When LiZnPSe<sub>4</sub> (space group I-4) is calculated with PET-MAD-S 1.6 (machine-learned potential), the elastic stiffness constant C<sub>44</sub> is 22.51 GPa, the Poisson's ratio from the Hill-averaged bulk and shear moduli is 0.266, the longitudinal wave velocity of the polycrystalline aggregate is 3.498 km s⁻¹, the shear sound speed (polycrystalline) is 1.974 km s⁻¹ and the Debye characteristic temperature from elastic data is 223.8 K. When Hf<sub>2</sub>PtNiSn<sub>2</sub> (space group R3m) is calculated with MACE-MPA-0 (machine-learned potential), the elastic stiffness constant C<sub>44</sub> is 62.07 GPa. When Cd2SSe (space group P-4m2) is calculated with Stillinger-Weber (force field), the elastic stiffness constant C<sub>44</sub> is 40.78 GPa, the Poisson's ratio from the Hill-averaged bulk and shear moduli is 0.240, the longitudinal wave velocity of the polycrystalline aggregate is 4.447 km s⁻¹, the shear sound speed (polycrystalline) is 2.600 km s⁻¹ and the Debye characteristic temperature from elastic data is 288.9 K. We ran PET-MAD-S 1.6 (machine-learned potential) on Al<sub>7</sub>PAs<sub>6</sub> (space group R3) and found that its elastic stiffness constant C<sub>44</sub> is 36.11 GPa, its Poisson's ratio from the Hill-averaged bulk and shear moduli is 0.255, its Vickers hardness H<sub>V</sub> from an empirical formula is 6.155 GPa, its longitudinal wave velocity of the polycrystalline aggregate is 5.934 km s⁻¹, its shear sound speed (polycrystalline) is 3.404 km s⁻¹ and its Debye characteristic temperature from elastic data is 398.3 K. When SnHgSeTe (space group P4/mmm) is calculated with PET-OMAD-S (machine-learned potential), the elastic stiffness constant C<sub>44</sub> is 14.69 GPa, the Poisson's ratio from the Hill-averaged bulk and shear moduli is 0.332, the longitudinal wave velocity of the polycrystalline aggregate is 3.129 km s⁻¹, the shear sound speed (polycrystalline) is 1.569 km s⁻¹ and the Debye characteristic temperature from elastic data is 175.3 K. When tantalum tetratelluride (space group P4/mcc) is calculated with DFT-PBEsol, the elastic stiffness constant C<sub>44</sub> is 7.15 GPa. When InGa3Te4 (space group P3m1) is calculated with PET-MAD-S 1.6+D3(BJ) (machine-learned potential), the elastic stiffness constant C<sub>44</sub> is 10.10 GPa and the Poisson's ratio from the Hill-averaged bulk and shear moduli is 0.228. We ran GFN1-xTB (tight binding) on SnSi<sub>5</sub> (space group P3m1) (on the lattice of GeSi5) and found that its elastic stiffness constant C<sub>44</sub> is 25.38 GPa, its Poisson's ratio from the Hill-averaged bulk and shear moduli is 0.353, its longitudinal wave velocity of the polycrystalline aggregate is 6.701 km s⁻¹, its shear sound speed (polycrystalline) is 3.195 km s⁻¹ and its Debye characteristic temperature from elastic data is 379.9 K. We ran MACE-MPA-0 (machine-learned potential) on Sr2TiIrS6 (space group I4/m) and found that its elastic stiffness constant C<sub>44</sub> is 23.71 GPa, its Poisson's ratio from the Hill-averaged bulk and shear moduli is 0.334, its longitudinal wave velocity of the polycrystalline aggregate is 4.984 km s⁻¹, its shear sound speed (polycrystalline) is 2.487 km s⁻¹ and its Debye characteristic temperature from elastic data is 300.9 K. When Au (space group Fm-3m) is calculated with DFT-PBEsol, the elastic stiffness constant C<sub>44</sub> is 35.40 GPa. Experimentally, it has a C44 of 42 GPa (cubic, single crystal, 296.5 K). When zirconium mononitride (space group P6<sub>3</sub>/mmc) (on the lattice of NbN) is calculated with PET-OMat-S (machine-learned potential), the elastic stiffness constant C<sub>44</sub> is 154.1 GPa, the Poisson's ratio from the Hill-averaged bulk and shear moduli is 0.281, the longitudinal wave velocity of the polycrystalline aggregate is 8.571 km s⁻¹, the shear sound speed (polycrystalline) is 4.732 km s⁻¹ and the Debye characteristic temperature from elastic data is 707.4 K. Experiment gives unstrained ZrN (Fm-3m) a Poisson's ratio of 0.25 and a Debye temperature of 515 K (calorimetric, heat capacity). We ran PBE+SOC on Al<sub>3</sub>Fe (space group Pm-3m) (remark: doubtful) and found that its elastic stiffness constant C<sub>44</sub> is 87.96 GPa, its Poisson's ratio from the Hill-averaged bulk and shear moduli is 0.274, its longitudinal wave velocity of the polycrystalline aggregate is 7.296 km s⁻¹, its shear sound speed (polycrystalline) is 4.069 km s⁻¹ and its Debye characteristic temperature from elastic data is 564.1 K. When Cd<sub>4</sub>Hg<sub>2</sub>SeS<sub>5</sub> (space group P3m1) is calculated with MACE-MPA-0+D3(BJ) (machine-learned potential), the elastic stiffness constant C<sub>44</sub> is 10.06 GPa, the Poisson's ratio from the Hill-averaged bulk and shear moduli is 0.396, the longitudinal wave velocity of the polycrystalline aggregate is 3.474 km s⁻¹, the shear sound speed (polycrystalline) is 1.442 km s⁻¹ and the Debye characteristic temperature from elastic data is 163.6 K. When FeCoNi (space group P3m1) is calculated with PET-OMat-S (machine-learned potential), the elastic stiffness constant C<sub>44</sub> is 41.27 GPa, the Poisson's ratio from the Hill-averaged bulk and shear moduli is 0.349, the longitudinal wave velocity of the polycrystalline aggregate is 5.296 km s⁻¹, the shear sound speed (polycrystalline) is 2.552 km s⁻¹ and the Debye characteristic temperature from elastic data is 382.9 K. Experimentally, FeCoNi (alloy, Fm-3m) has a Poisson's ratio of 0.34 (isotropic average from single-crystal sound velocities). When Pt5InAl (space group P4/mmm) is calculated with PET-OMat-S (machine-learned potential), the elastic stiffness constant C<sub>44</sub> is 59.72 GPa, the Poisson's ratio from the Hill-averaged bulk and shear moduli is 0.366, the longitudinal wave velocity of the polycrystalline aggregate is 3.911 km s⁻¹, the shear sound speed (polycrystalline) is 1.796 km s⁻¹ and the Debye characteristic temperature from elastic data is 235.8 K. When K<sub>3</sub>IBr<sub>2</sub> (space group P-3m1) is calculated with MACE-MPA-0 (machine-learned potential), the elastic stiffness constant C<sub>44</sub> is 8.33 GPa.